Computed values

PBEsol run on RuNi3Si8 (Cmmm) finished: density = 5.160 g cm⁻³, mean NN distance = 2.344 Å, lattice parameter a = 7.742 Å, cell length b = 10.87 Å, cell parameter along the c axis = 3.837 Å, mean bond length between the Ru site and its 8 nearest neighbours = 2.393 Å
PBEsol run on W2MoN3 (R32), R32 order with 58% unlike pairs finished: near-Fermi-level density of states (DOS, window half-width ≈ 0.4 eV) = 0.526 states/eV per atom, total energy with respect to the R32 configuration with 67% unlike-atom pairs = -0.721 meV/atom
HSE06@PBE run on NaLi7O4 (Cm), +0.5% (010) biaxial strain finished: theoretical energy gap = 5.97 eV
PBE run on cubic Cs3Sb, +1.6% (110) biaxial strain finished: theoretical minimum direct band gap = 0.854 eV; vs expt.: unstrained Cs3Sb (alloy, Fd-3m): band gap = 1.6 eV (300 K)
r2SCAN run on MgSn2O3, sheet finished: electron band mass = 0.82 m₀
PBE0@PBE run on SnGe3S2Se2 (Pm), +0.8% biaxial strain in the (001) plane finished: theoretical energy gap = 2.10 eV
PET-OMAD-S (machine-learned potential) run on Al8PAs7 (Pm) finished: elastic-constant Debye temperature T_D = 378.5 K
HSE06@PBE run on alpha-CaF2, under biaxial strain of +2% in the (001) plane, other dimensions fixed finished: theoretical energy gap = 8.90 eV; vs expt.: unstrained CaF2 (Fm-3m): band gap = 12.5 eV
PBEsol run on OsTcO6 (P4/mmm) (remark: doubtful) finished: maximum distance from Os to its first-shell neighbors = 1.859 Å
PBEsol run on NaMnAs (P4/nmm) finished: G_Hill = 28.98 GPa, E_VRH = 70.55 GPa, largest local magnetic moment (spin contribution) = 3.321 μB, polycrystalline Poisson's ratio ν (Hill average) = 0.217, polycrystalline longitudinal sound velocity = 4.245 km s⁻¹; vs expt.: ordered moment = 4 μB (tetragonal Cu2Sb-type, powder, for Mn, neutron diffraction)
PET-MAD-S 1.6 (machine-learned potential) run on YSc2N3 (I4/mmm) finished: G_Hill = 142.8 GPa, E_VRH = 333.3 GPa, single-crystal elastic constant C11 = 355.7 GPa, single-crystal elastic constant C12 = 73.04 GPa, single-crystal elastic constant C13 = 71.80 GPa, single-crystal elastic constant C33 = 356.7 GPa
PBE+D3(BJ) run on Sb8Te3Se9 (Pm), -0.5% uniaxial strain along [010] finished: total energy per atom referenced to zero strain = 0.138 meV/atom, σ (uniaxial, tension positive) = -0.305 GPa
PBEsol run on InGa3O6 (R3), +2% biaxial strain in the (0001) plane finished: lattice strain perpendicular to the (0001) planes = -1.579 %
SevenNet-0 (machine-learned potential) run on HfSn2SiO8 (P3m1) finished: lowest zone-center optical phonon frequency (negative if imaginary) = -130.4 cm⁻¹
PBE run on MgSn2ZnO4 (Pmmm) (remark: doubtful: it relaxed to a cell whose proportions differ from the given one's by over 8%) finished: E_f = -1.22 eV/atom
PBE+U run on MgGeTi2O6 (R3) finished: theoretical energy gap = 1.83 eV
PBEsol run on fluorite-type CuAl2 finished: lowest zone-center optical phonon frequency (negative if imaginary) = 263.8 cm⁻¹
LDA run on In3GaAs2Bi2 (R3m) finished: E_f = -0.05 eV/atom
PET-MAD-S 1.6 (machine-learned potential) run on PdIn (Pm-3m), +3% biaxial strain in the (001) plane, other dimensions held (remark: without LO-TO splitting) finished: highest optical phonon frequency at Γ = 112 cm⁻¹
PBEsol run on 3C-GaP (remark: without LO-TO splitting) finished: highest optical phonon frequency at Γ = 365 cm⁻¹; vs expt.: highest zone-centre phonon = 367 cm⁻¹ (zinc blende, Raman spectroscopy)
PBE run on VMoTe4, sheet, fixed WMoTe4 cell (remark: doubtful) finished: work function = 4.85 eV
PET-MAD-S 1.6+D3(BJ) (machine-learned potential) run on P-AuBr finished: cell volume per atom = 27.3 Å³ per atom; vs expt.: volume = 28.02 Å³/atom (diffraction)
HSE06@PBE run on SrAl2ZrO6 (P4/mmm) finished: theoretical energy gap = 3.61 eV
LDA run on TiCrC (P3m1), on the lattice of TiWC finished: magnetic moment per atom = 0.19 μB per atom